Simulation summary

With revPBE0, we obtain for a neutral vacant oxygen site (site 4 of 4) in La₃CuO₆ (Cmc2₁) (40-atom cell) (remark: doubtful) a theoretical widest gap near the Fermi level of 2.720 eV.
As measured, Ca3SiO (Imma) has a band gap of 0.87 eV (powder, diffuse reflectance). Calculations on Ca₃SiO (Imma) with M06-SX yield a theoretical widest gap near the Fermi level of 0.642 eV and a theoretical gap between filled and empty levels of 0.642 eV.